Simulation summary

When a (211) slab of BiCoS (space group P213) (spin-unpolarized) is calculated with r2SCAN+rVV10 (remark: may be polar), the γ_surf is 1.12 J/m².
When Ru3As2P (space group Pnma) is calculated with PBEsol, the magnetic moment is 0.00 μ_B/atom.
When MgCr2Pt9 (space group P4/mmm) is calculated with r²SCAN, the compression modulus is 226 GPa.
We ran r²SCAN on Ti4WC4N (space group P63/mmc) and found that its compression modulus is 298 GPa.
When Ba4PtSe3 (space group Pm-3m) is calculated with r2SCAN+rVV10, the formation energy from the elements is -1.96 eV atom⁻¹.
We ran a learned potential, on a structure that the potential relaxed and DFT didn't on Mg2TiO3 (space group R3m) and found that its volume of the MLFF-optimized structure without DFT optimization is 9.32 Å³ per atom, its MLIP formation energy (MLIP-relaxed structure, no DFT relaxation) is -2.879 eV atom⁻¹ and its MLIP energy above competing phases (MLIP-relaxed structure, no DFT relaxation) is 124 meV/atom.
We ran r2SCAN+rVV10 on a (100) slab of Tl3AgI4 (space group Pmmn) (remark: perhaps lowered by a distortion) and found that its γ_surf is 0.28 J/m².
We ran HSE06 on CuAl2AsSe2 (space group I-4m2) and found that its formation energy from the elements is -0.73 eV atom⁻¹.
When KHf2N3 (space group I4/mmm) is calculated with r²SCAN, the formation energy from the elements is -1.60 eV atom⁻¹.
When Cs4Ta7Se14 (space group Pm) is calculated with r²SCAN, the formation energy from the elements is -1.14 eV atom⁻¹.
When Li3VO4 (space group Pmn21) is calculated with r2SCAN+rVV10, the density ρ is 2.73 g/cm3, the signed distance to the hull of all other phases (positive above) is -151 meV/atom and the cohesive energy is 5.22 eV atom⁻¹.
When Nd2Pd2O7 (space group Fd-3m) is calculated with r²SCAN, the formation energy from the elements is -2.03 eV atom⁻¹.
When NaAgNi2V2O8 (space group P21/m) is calculated with r2SCAN+rVV10, the largest local moment is 1.62 μB, the saturation magnetization is 0.00 T and the energy gain of the FM state over the most stable alternative spin configuration is -6 meV per magnetic atom.
When Li2SrGeS4 (space group I-42m) is calculated with HSE06, the theoretical smallest valence-to-conduction band separation at the same k-point is 3.24 eV. In experiments on it, the band gap is 3.75 eV (powder, optical absorption edge).
When the (11-20) surface of ZrZn3 (space group P63/mmc) is calculated with r²SCAN, the work function Φ is 4.36 eV.
We ran r²SCAN on Ca3ZnC (space group Pm-3m) and found that its volume per atom is 25.8 Å³ per atom.